First-principles data

- Zn3SSeTe (P3m1): Stillinger-Weber (force field) (remark: without LO-TO splitting) highest zone-center phonon 441 cm⁻¹
- B2 PdMn (Pm-3m), +3% biaxial strain in the (110) plane: SevenNet-0 (machine-learned potential) volume 16 Å³ per atom; vs measured: unstrained PdMn (Pm-3m): volume = 15.63 Å³/atom (diffraction)
- SiS2-type beryllium bromide, uniaxial [001] strain of -2.4%: PBE+D3 computed smallest direct gap 5.572 eV
- Mg4Se3S5 (P1): MACE-MPA-0 (machine-learned potential) bulk modulus 46 GPa
- SnGe (C2/m): PBEsol shortest distance from Sn to another atom 2.841 Å
- AgCuSn (I4mm): r²SCAN+SOC density of states within about 0.2 eV of the Fermi level 0.285 states/eV per atom, mean Fermi velocity 10.66 10⁵ m/s
- KCdCl3 (Pm-3m): PBEsol+D3 shear modulus (Hill average) 17.07 GPa, Young's modulus (Hill average) 45.10 GPa, elastic constant C11 81.58 GPa, elastic constant C12 22.09 GPa, elastic constant C44 11.57 GPa
- Li2TaNbO6 (#5): LAK (remark: doubtful) hole mass (harmonic mean over directions) 1.461 m_e
- MoP (P-6m2): LDA density of states within about 0.2 eV of the Fermi level 0.373 states/eV per atom, mean Fermi velocity 6.447 10⁵ m/s
- CsK2CrO3 (#63): PBE+U magnetic moment 0.0 μB per atom
- KI (potassium iodide) (#221): MACE-MPA-0 (machine-learned potential) (remark: without LO-TO splitting) highest zone-center phonon 70 cm⁻¹; vs measured: KI (Fm-3m): highest zone-centre phonon = 101 cm⁻¹ (film, far-infrared transmission)
- MnPtCoNi5 (#47): PBE (remark: doubtful: it includes the strain energy of another functional's geometry) formation energy 0.0 eV per atom
- RbFeCl4 (rubidium tetrachloroferrate(III)) (#123): HSE06 computed band gap 2.7 eV
- PbSiP2 (#160), (0001) plane strained biaxially by -1.6%: HSE06 computed band gap 0.2 eV
- WNbSb2 (#187): MACE-MPA-0 (machine-learned potential) (remark: doubtful: it relaxed to a cell whose proportions differ from the given one's by over 8%) shear modulus (Hill average) 60.73 GPa, Young's modulus (Hill average) 160.6 GPa, elastic constant C11 208.1 GPa, elastic constant C12 83.19 GPa, elastic constant C13 173.2 GPa, elastic constant C33 251.5 GPa
- WVN2 (P4/mmm): PBEsol (remark: doubtful) density 11.72 g/cm³, mean distance to the nearest neighbour 2.090 Å, lattice constant a 2.985 Å, lattice constant c 4.181 Å, mean distance from the W site to its 6 nearest neighbours 2.104 Å